| Compound | Space group | Method | Atomic volume [Å³ per atom] | expt. |
|---|---|---|---|---|
| C15H10Br4N2 | P-1 | r²SCAN+rVV10 | 13 | - |
| triclinic C15H16N2O4 | P-1, No. 2 | r²SCAN+rVV10 | 9 | - |
| orthorhombic PdTe2 | Pnnm, No. 58 | r²SCAN+rVV10 | 25 | PdTe2 (P-3m1): volume 23.90 Å³/atom (113 K, diffraction) |
| cubic Na6FeBr6Cl2 | Fm-3m, No. 225 | r²SCAN+U+rVV10 | 25 | - |
| rhombohedral InZrS2 | R3m, No. 160 | DFT-r2SCAN | 23 | - |
| rhombohedral Y3O3Se | R-3, No. 148 | DFT-r2SCAN | 18 | - |
| orthorhombic TlThCl5 | Immm, No. 71 | r²SCAN+rVV10 | 40 | - |
| hexagonal Ti6AgSb2 | P-62m, No. 189 | DFT-r2SCAN | 18 | - |